With r2SCAN meta-GGA, we obtain for CsCl-type magnesia a volume of 9.0 Å3/atom. In experiments on MgO (Fm-3m), the volume is 9.34 Å³/atom (296 K, diffraction). With r2SCAN+U, we obtain for orthorhombic Ba₁₆ZnSc₇Mo₈O₄₈ [No. 69] a volume of 13.7 Å3/atom. With r2SCAN meta-GGA, we obtain for trigonal rubidium scandium double tungstate [No. 164] a volume of 18.6 Å3/atom. With r2SCAN meta-GGA, we obtain for hexagonal Sc₃Ni₂In₃ [No. 189] a volume of 18.9 Å3/atom. Calculations on tetragonal Hg₄BeSe₅ [No. 82] with r2SCAN+rVV10 yield a volume of 26.0 Å3/atom. Calculations on hexagonal Ca₂La₃Ge₃ [No. 193] with r2SCAN meta-GGA yield a volume of 29.4 Å3/atom. With r2SCAN meta-GGA, we obtain for cubic ordered Zr₀.₇₅Ti₀.₂₅ [No. 221] a volume of 22.0 Å3/atom. With r2SCAN meta-GGA, we obtain for orthorhombic Ca₂Cu₂Ag [No. 65] a volume of 21.5 Å3/atom. With r2SCAN+U, we obtain for monoclinic NbVO₄ [No. 14] a volume of 10.8 Å3/atom. Calculations on Cu16Ga15BTe16S16 [P1] with r2SCANh yield a volume of 22.2 Å3/atom. With r2SCAN+rVV10, we obtain for HgCdTeSe [R3m] a volume of 31.6 Å3/atom. Calculations on triclinic Ba₇La₁₆Cu₄CoPt₄O₄₀ [No. 1] with HSE06 hybrid DFT yield a volume of 15.5 Å3/atom. Calculations on Tl2Ir2O7 [Fd-3m] with r2SCAN meta-GGA yield a volume of 12.2 Å3/atom. With r2SCAN meta-GGA, we obtain for rhombohedral BaCu₂Ga [No. 166] a volume of 22.4 Å3/atom. Calculations on monoclinic Fe₅CoGe₆ [No. 10] with r2SCAN meta-GGA yield a volume of 14.5 Å3/atom. Calculations on rhombohedral Ba₂Hf₂Ta₁₃O₃₂ [No. 148] (NM calculation) with r2SCAN meta-GGA yield a volume of 12.9 Å3/atom. Calculations on monoclinic GaNb₃O₉ [No. 15] with r2SCAN meta-GGA yield a volume of 15.9 Å3/atom. Calculations on tetragonal TiTaN [No. 129] with r2SCAN meta-GGA yield a volume of 12.7 Å3/atom. Calculations on Hg24Cd7CrSe32 [Cm] with r2SCAN+rVV10 yield a volume of 28.7 Å3/atom. With r2SCAN meta-GGA, we obtain for orthorhombic BiCuS [No. 62] a volume of 23.9 Å3/atom. Calculations on monoclinic Cu₃O(BO₃)F [No. 14] with r2SCAN meta-GGA yield a volume of 10.2 Å3/atom. With r2SCAN meta-GGA, we obtain for HgV4O10 [C2/m] a volume of 13.0 Å3/atom. With r2SCANh, we obtain for tetragonal magnesium germanium arsenide [No. 122] a volume of 24.5 Å3/atom. Calculations on tetragonal Li₁₅Mg₄Ge [No. 123] with r2SCAN+rVV10 yield a volume of 19.1 Å3/atom.